Simulation summary

formula	symmetry	case	measured	method	remark	result
Pd2AgCu2In	P3m1, no. 156	using the Ni2AgCu2In cell parameters	-	r2SCAN meta-GGA	-	density of states within about 0.2 eV of the Fermi energy 0.289 states/eV per atom
Rb3RhH6	Fm-3m	-	-	r2SCAN meta-GGA	-	electron band mass 0.55 m0
Nb3MoAl4	Fmm2, no. 42	-	-	vdW-DF2	-	density of states within about 0.4 eV of the Fermi energy 0.700 states/eV per atom
CuP2WSe6	C2, no. 5	-	-	r2SCAN meta-GGA	doubtful: a missing or small moment may come from starting with too little spin, or none	computed VBM–CBM gap 0.00 eV
W5Al2C3	R-3m, no. 166	-	-	GGA-PBEsol	-	formation energy 0.05 eV atom⁻¹
Ti2CuAl3	P6_3/mmc, no. 194	-	-	r2SCAN meta-GGA	-	magnetization M 0.28 Bohr magnetons per atom
HfZrSeO5	Pm, no. 6	-	-	r2SCAN+rVV10	-	computed VBM–CBM gap 1.17 eV
K2TaNbO6	Cm	-	-	RPA@r2SCAN	-	formation energy -2.79 eV atom⁻¹
carbon disulphide (CS2)	P4_2/mnm, no. 136	under 4 GPa	CS2 (Cmce) at ambient pressure: highest zone-centre phonon = 1530 cm⁻¹ (ATR infrared)	HSE06+D3	without LO-TO splitting	top zone-centre optical mode 1553 cm-1
RbAlAsH	P6_3mc, no. 186	-	-	HSEsol	-	electron band mass 0.39 m0
FrCrF6	R-3m, no. 166	↑↓↑↓ spin stacking of (10-10) planes	-	GGA-PBEsol	-	largest on-site spin moment 0.974 Bohr magnetons; total energy with respect to the ferromagnetically initialized calculation 9.90 meV per Cr atom
AuBiO2	P6_3/mmc, no. 194	-	-	GGA-PBEsol	-	min. optical phonon freq. at Γ (imag. as negative) 12.42 cm-1; relative permittivity εr (electronic contribution, averaged over directions) 6.962; onset of the high-absorption region (α ≥ 10/μm) 2.164 eV; optical reflectivity at a wavelength of 589 nm 30.01 %; index of refraction at 589 nm 3.391; extinction coefficient at 589 nm 0.315
Co2Cu2Ni3	R3m, no. 160	-	-	EAM (force field)	-	Voigt–Reuss–Hill shear modulus 70.60 GPa; Hill Young's modulus EH 183.9 GPa; elastic tensor component C11 279.2 GPa; elastic tensor component C12 109.4 GPa; elastic tensor component C13 83.02 GPa; elastic tensor component C33 286.5 GPa
IrPdNi4Ge4Si2	I4mm, no. 107	+2.4% biaxial strain parallel to (100)	-	r2SCAN meta-GGA	-	density of states within about 0.4 eV of the Fermi energy 0.464 states/eV per atom; strain energy 11.69 meV/atom; mean biaxial stress (tension positive) 5.539 GPa
SrPdTl	P-62m	-	-	MS0	-	formation energy -0.58 eV atom⁻¹
BaCdO2	P3_121, no. 152	-	-	PBEsol+D3	-	electron band mass 0.39 m0
ScTaNb	P3m1, no. 156	-	-	GGA-PBEsol	-	calculated density 9.397 g/cm³; mean NN distance 2.832 Å; lattice parameter along the a axis 4.743 Å; c-axis lattice parameter 2.891 Å; average distance from the Sc site to its 14 nearest neighbors 3.077 Å
MgRhNiIn	F-43m, no. 216	-	-	r2SCAN meta-GGA	-	lattice parameter along the a axis 6.222 Å; calculated density 8.293 g/cm³; mean NN distance 2.694 Å
Ti4PdCu	I422	-	-	revTPSS	doubtful: it includes the strain energy of another functional's geometry	ΔE (vs. P4/mmm phase) 128.2 meV/atom
double perovskite Ba2YSbO6	Fm-3m, no. 225	[110], [001] shear strain component = +2.25%	-	mBJ	doubtful	hole effective mass mh* harmonically averaged over directions 1.661 m0
NbRe3S2Se6	P-6m2	-	-	rev-vdW-DF2	-	magnetization M 0.05 Bohr magnetons per atom
Nb2Os	P-3m1, no. 164	using the V2Os cell parameters	-	r2SCAN meta-GGA	-	density of states within about 0.2 eV of the Fermi energy 0.480 states/eV per atom; ⟨vF⟩ 7.945 10⁵ m/s
CdLa2MnO6	R3, no. 146	ordered R3 structure with 43% unlike-atom pairs	-	GGA-PBEsol	-	magnetization M 0.30 Bohr magnetons per atom
O2BrF	Cc, no. 9	under 3 GPa	-	HSE06+D3	-	computed minimum direct energy gap 4.138 eV
Lu2SnO	P4/nmm	+4.5% uniaxial strain along [110]	-	GGA-PBEsol	-	V/N 20.7 Å³ per atom
SnSi7	P-4m2, no. 115	-	-	SevenNet-0 (machine-learned potential)	-	V/N 21.7 Å³ per atom
V3In	P4/mmm, no. 123	-	-	GGA-PBEsol	-	elastic Debye temperature θD 430.8 K
Cr3As	Pm-3n, no. 223	-	-	SOGGA	-	min. optical phonon freq. at Γ (imag. as negative) 168.0 cm-1
NaLi2Rh3Te6	R-3, no. 148	-	-	MACE-MPA-0+D3(BJ) (machine-learned potential)	-	min. optical phonon freq. at Γ (imag. as negative) 61.50 cm-1
Tl3GaAlSb5	Imm2	-	-	rSCAN	-	density of states within about 0.2 eV of the Fermi energy 0.040 states/eV per atom
Nb3VSe10	Pm, no. 6	+2% biaxial strain parallel to (001)	-	rev-vdW-DF2	-	V/N 26.0 Å³ per atom
Hf3S5Se	R3, no. 146	-	-	r2SCAN+rVV10	-	hole effective mass mh* harmonically averaged over directions 0.745 m0